Compound & Space group & Case & lab value & Functional & Remark & Result \\
\hline
Sm3O3(PO4) & P21/c & - & - & r2SCAN & - & heat of formation -3.37 eV atom⁻¹ \\
SrMgZn2O4 & Pmn2_1 & - & - & r2SCAN, of the electrons alone, at long wavelengths & - & birefringence 0.079; index of refraction (n) 1.899 \\
LiPrO2 & P21/c & - & - & r2SCAN & - & heat of formation -2.97 eV atom⁻¹ \\
calcite LuBO3 & R-3c & - & volume 11.31 Å³/atom (diffraction) & r2SCAN, at 300 K with vibrations & - & V(300 K) from r2SCAN with phonon contributions 11.35 Å3/atom \\
Al2S3 & Cmc21 & temperature: 300 & - & HSE06 & - & HSE06 lattice thermal conductivity κ_lat in the c direction at 300 K from the phonon Boltzmann equation 13.23 W/(m K) \\
Zn3Al3N5 & R3m & - & - & HSE06 & - & computed electronic band gap 1.95 eV \\
(110)-oriented Zr3RuC surface & P4/mmm & - & - & PBEsol & - & vacuum work function 3.97 eV \\
(101)-oriented Zr2CoNiGeSb surface & I2_12_12_1 & spin-unpolarized & - & r2SCAN & - & surface energy σ 1.97 J m⁻² \\
BaEr2PtO5 & Pnma & - & - & r2SCAN & 4f moments left out & magnetization M 0.00 μ_B/atom \\
tin monoselenide & P-3m1 & - & SnSe (Pnma): formation enthalpy -83.27 kJ/mol, or -0.4315 eV/atom (298 K, Knudsen effusion mass spectrometry) & HSE06 & - & heat of formation -0.35 eV atom⁻¹ \\
La5Bi2O12 & C2/m & - & - & r2SCAN & - & smallest principal plasma frequency ħω_p 0.45 eV; intermediate-to-maximum principal plasma frequency ratio 0.29; planar-surface αs 84 %; luminous transmittance in daylight (10 nm film) 91 %; Q_LSP (−ε′/ε″) at 633 nm 0.00; reflectivity at 633 nm 14 % \\
Hg3Au2Te4 & I-42m & - & - & r2SCAN+rVV10 & - & heat of formation -0.04 eV atom⁻¹ \\
DyCu4Ag & F-43m & - & - & r2SCAN & - & r2SCAN resistivity of a square wire of width 8 nm at 300 K 52.5 micro-ohm cm \\
silicon phosphide & P6_3/mmc & - & SiP (Cmc21): band gap 1.71 eV, density 2.4 g/cm³ (powder) & HSE06+D3 & - & computed minimum direct energy gap 2.24 eV; crystal density 2.54 g/cm^3; energy above the convex hull of competing phases 40 meV per atom \\
La2LuV3O12 & C2/c & - & - & r2SCAN & - & magnetization M 0.00 μ_B/atom \\
SnSb2Te4 & R-3m & - & formation enthalpy -143.6 kJ/mol (powder, 298 K, EMF of concentration cells) & r2SCAN+rVV10 & - & heat of formation -0.18 eV atom⁻¹ \\
DyMg2S3 & P-3m1 & - & - & r2SCAN+rVV10 & - & average volume per atom 18.6 Å3/atom \\
Ti2Nb3MoC6 & C2/m & - & - & r2SCAN & - & Allen-Dynes logarithmic average frequency ωln calculated with the r2SCAN functional 25.3 meV; defect-free London length λL with the r2SCAN functional 56 nm; intrinsic coherence length ξ0 from r²SCAN 22 nm; superconducting gap variation over the Fermi surface (r2SCAN) 34 %; electron–phonon coupling constant times mean square phonon energy in r2SCAN 1453 meV²; Bc(0 K) 197 mT \\
Cd3Ge3Mo2O12 & Ia-3d & - & - & r2SCAN+U & - & magnetization M 0.00 μ_B/atom \\
CaIn2SbAs & P-3m1 & - & - & HSE06+D3 & - & average volume per atom 27.9 Å3/atom \\
NaN3 & R-3m & - & - & r2SCAN & - & degree of cancellation of the positive thermal expansivity contribution by negative-γ phonon modes at T = 300 K (r2SCAN meta-GGA) 1 % \\
ScTa3C4 & Pm-3m & - & - & r2SCAN, with independent particles & - & extinction coefficient k of the film at 193 nm 2.12; film n at 193 nm 1.99; layer thickness d (OD = 3, λ = 193 nm) 50 nm \\
(100)-oriented SrFe2O4 surface & P2_1 & - & - & r2SCAN & - & VBM depth below vacuum 4.24 eV \\
(001)-oriented Cs3ReO5 surface & P2_12_12_1 & - & - & r2SCAN & - & surface energy σ 0.16 J m⁻² \\
(110)-oriented Zr5Si4 surface & P4_12_12 & - & - & r2SCAN & - & surface energy σ 1.94 J m⁻² \\
OsIr3Al4 & Im-3m & - & - & PBEsol & - & magnetization M 0.00 μ_B/atom \\
CsHgGaSe3 & C2/c & temperature: 300 & - & r2SCAN & - & largest principal value of the r2SCAN BTE lattice thermal conductivity tensor at 300 K 0.64 W/(m K); isotope-pure κph at T = 300 K, averaged over directions (BTE, r2SCAN) 0.52 W/(m K); relative weight of four-phonon processes in the scattering of heat-conducting phonons at 300 K (r2SCAN Boltzmann transport) 18.1 %; phonon MFP at 50% of cumulative κL at 300 K from the Boltzmann transport equation with r2SCAN 11.6 nm; lattice thermal conductivity κa at 300 K from r2SCAN BTE calculations 0.64 W/(m K); BTE-calculated b-direction phonon thermal conductivity κph at 300 K in r2SCAN 0.64 W/(m K) \\
sodium antimony disulfide & R-3m & - & NaSbS2 (alloy, Fm-3m): smallest direct gap 2.0 eV (film, optical absorption); NaSbS2 (monoclinic, C2/c): band gap 1.73 eV (powder, 300 K, UV-Vis diffuse reflectance) & HSE06 & - & computed minimum direct energy gap 1.76 eV; computed Eg^SOC 1.46 eV \\
(01-12)-oriented bismuth pyrotitanate surface & P3_2 & - & - & r2SCAN & - & surface energy σ 0.85 J m⁻² \\
NaNbO2 & P63/mmc & - & - & r2SCANh & - & electronic dielectric constant 7.59; lowest zone-centre optical mode frequency 80 cm^-1; frequency of the highest optical mode at the Γ point (LO–TO splitting included) 719 cm^-1 \\
Mn4FeAs4 & I4/m & - & - & r2SCAN & - & crystal density 6.31 g/cm^3; energy above the convex hull of competing phases 61 meV per atom; atomisation energy per atom 3.56 eV atom⁻¹; total density of states (TDOS) at EF 0.42 per eV per atom \\
Zn3GaAl4 & R3m & - & - & r2SCAN, from the Fermi surface & - & mean plasma energy ħω_p 9.24 eV \\